First-principles data

Within r2SCAN+rVV10, Sr11Te9Cl4 (space group R-3m) is found to have a formation energy of -2.25 eV/atom.
Within DFT (r2SCAN), wurtzite CdSe is found to have a ρ_calc of 5.50 g/cm^3, a formation energy ΔEcp relative to the most competing phases of -416 meV atom⁻¹ and an atomisation energy per atom of 2.56 eV/atom. Experimentally, it has a density of 5.66 g/cm³ (cadmoselite, wurtzite type, X-ray density) and a cohesive energy of 484 kJ/mol (heats of formation).
rhombohedral Mg2SCl2 (space group R-3m) was studied in optB86b-vdW, where its formation energy equals -1.88 eV/atom.
tetragonal BaIr2B2 (space group I4/mmm) was studied in r2SCAN+rVV10, where its ρ_calc equals 10.30 g/cm^3, its formation energy ΔEcp relative to the most competing phases equals 15 meV atom⁻¹, its atomisation energy per atom equals 6.58 eV/atom and its DOS at EF equals 0.23 per eV per atom.
Within PBE0, trigonal Cs2PtF6 (space group P-3m1) is found to have an atomic volume of 19.7 Å³/atom.
Within r2SCAN, with faces that a learned potential relaxed and DFT didn't, trigonal Mg2Hf3 (space group P-3m1) (face: (0 0 1)) is found to have a 5 nm particle formation energy from slabs optimized with a machine learning potential rather than DFT of 0.297 eV/atom.
The (110) face of β1-PdZn was studied in RPBE, where its ΔE_H (RPBE) equals -0.03 eV.
hexagonal HgAlP3O9 (space group P-6c2) was studied in DD-r2SCANH with spin-orbit coupling, where its DD-r²SCANH direct–fundamental gap difference Eg,dir − Eg equals 0.10 eV.
LaOI (space group P4/nmm) was studied in hybrid DFT (HSE06), where its calculated energy gap equals 4.64 eV. Measurements on it find a band gap of 4.82 eV (powder, diffuse reflectance).
Within DFT (r2SCAN), NiRhSi (space group P-62m) is found to have a formation energy of -0.68 eV/atom.
Within VASP (PBEsol with hybrid band edges), a solid solution of 50 mol% GaP in GaAs, Zn-doped at a level of 10^19.3 cm⁻³, grown under hydrogen (10^−1 bar, 1000 °C, anion share 0.6) and thermally annealed at 475 °C (remark: in holes, at the solubility limit) is found to have a log10 of the doping limit per cubic centimeter of 19.84.
Interstitial H in CsErS2 (space group R-3m) was studied in the study of a defect (r2SCAN+rVV10, against HSE06's band edges), where its formation energy of H_i⁺ at the VBM equals 0.07 eV and its ΔHf of the defect at EF = E_VBM + Eg/2 in its most favorable growth limit equals 1.57 eV.